Computed values

In experiments on FeNi (alloy, Fm-3m), the saturation moment per atom is 1.64 μB (magnetic induction). We ran r²SCAN on L10 FeNi [P4/mmm] and found that its total magnetic moment per atom is 1.76 μB/atom. We ran r²SCAN on NiAgCu [P3m1] and found that its total magnetic moment per atom is 0.15 μB/atom. When FePt2Ni [Pmmm] is calculated with GGA-PBE, the total magnetic moment per atom is 1.09 μB/atom. We ran rSCAN on RuCoH3 [Cmcm] and found that its total magnetic moment per atom is 0.54 μB/atom.